Calculated properties

Within HSE06, Y4Zr3O12 (P-1) is found to have a calculated smallest direct gap of 5.96 eV and a calculated SOC-corrected band gap of 5.83 eV.
SnSi2O5 (P-1) was studied in r2SCAN+rVV10, where its ΔHf equals -2.63 eV per atom.
Within r²SCAN, Li2Zn3P2H2 (P3m1) is found to have a ΔHf of -0.40 eV per atom.
Within r2SCAN+rVV10, Sr4BiSbTe (I212121) is found to have an atomic volume of 35.7 A^3/atom.
MgSc2S4 (Cm) was studied in r²SCAN, where its shear modulus of elasticity equals 45 GPa and its tensile modulus equals 114 GPa.
FeAsO4 (I41md) was studied in r2SCAN+U, where its ΔHf equals -1.48 eV per atom. Experiment gives FeAsO4 (P21/c) a formation enthalpy of -899 kJ/mol (298.15 K, calorimetry).
Within r2SCAN+U, NaSr5Ni5O15 (P1) is found to have a maximum local magnetic moment of 0.92 μ_B and a volume magnetization μ0M of 0.04 T.
Within r²SCAN, BaTi5Al3 (P21/m) is found to have an atomic volume of 21.4 A^3/atom.
Within r²SCAN, V2Mn2C (P4/nmm) is found to have a net magnetic moment μ of 0.00 Bohr magnetons per atom.
CuGaO (C2/m) was studied in r²SCAN, where its ΔHf equals -1.00 eV per atom.
Within r²SCAN, MgFeRu (Imma) is found to have a maximum local magnetic moment of 2.95 μ_B, a volume magnetization μ0M of 0.00 T, a Fermi-level spin polarization magnitude of 0.00 % and a ferromagnetic stabilization energy relative to the lowest competing magnetic order of -53 meV per magnetic atom.
Al7O2F17 (C2/c) was studied in r²SCAN, where its net magnetic moment μ equals 0.00 Bohr magnetons per atom.
a (103)-oriented BiZr2O2 surface (I4/mmm) was studied in r²SCAN, where its surface energy γ equals 0.94 J/m².
Sr3CoNbN4 (P-42m) was studied in r²SCAN, where its mass per unit volume equals 4.60 g cm⁻³, its energy above the lowest-energy combination of other phases equals 240 meV per atom, its crystal binding energy relative to isolated atoms equals 4.79 eV per atom and its DOS at the Fermi level equals 0.10 per eV per atom.
ZnAuF3 (P42/mmc) was studied in r²SCAN, where its net magnetic moment μ equals 0.00 Bohr magnetons per atom.
Within r²SCAN, Y5Si2 (C2/c) is found to have a ΔHf of -0.57 eV per atom.